Computed values

Q: What does r2SCAN give for NdHfAl$_2$ (P-3m1, #164)?
A: The volume is 21.9 Å³ per atom.

Task: estimate the r2SCAN+rVV10 result for Cd2Al4SnGeAs8 (P-42m).
Answer: bulk modulus 69 GPa

Task: estimate the PET-MAD, harmonic, on a structure that the potential relaxed and DFT didn't result for Ti$_2$Ni$_3$As$_4$ (P2$_1$/m, #11).
Answer: lowest optical phonon at Γ (negative if imaginary) by a learned potential 75 cm⁻¹, highest phonon at Γ without the LO shift by a learned potential 314 cm⁻¹, lowest phonon among the waves that double the cell (negative if imaginary) by a learned potential 44 cm⁻¹, most imaginary phonon (negative, or 0 if there is none) by a learned potential 0 cm⁻¹, top of the phonon spectrum by a learned potential 326 cm⁻¹ and mean phonon frequency by a learned potential 186 cm⁻¹

Q: What does r2SCAN+rVV10 give for Rh$_3$SbTe$_5$ (Pnma, #62)?
A: The formation energy is -0.50 eV per atom.

Task: estimate the r2SCAN result for Nb$_3$Ga$_2$ (P4/mbm, #127).
Answer: volume 16.7 Å³ per atom
Experimentally, Nb3Ga2 (P4/mbm) has a volume of 16.77 Å³/atom (diffraction).

Q: What does r2SCAN give for Mn$_2$Ga$_6$P (P4/mmm, #123)?
A: The largest atomic moment is 3.17 μB, the magnetisation is 0.00 T, the size of the spin polarisation at Fermi level is 0.00 % and the lead of parallel spins over the best other order is -155 meV per magnetic atom.

Task: estimate the r2SCAN+DMFT at 600 K with a fixed double counting, paramagnetic result for CoRhBi2 (Pmm2) (double counting: fixed, bands: r2scan, kelvin: 600).
Answer: paramagnet's gap by DMFT 0.0 eV, paramagnet's largest lasting local moment along one axis by DMFT 0.70 μB and largest instantaneous local moment along one axis by DMFT 1.57 μB

Q: What does r2SCAN+rVV10 give for CoTi$_2$Te$_5$ (Cmcm, #63)?
A: The net magnetic moment is 0.00 μB per atom.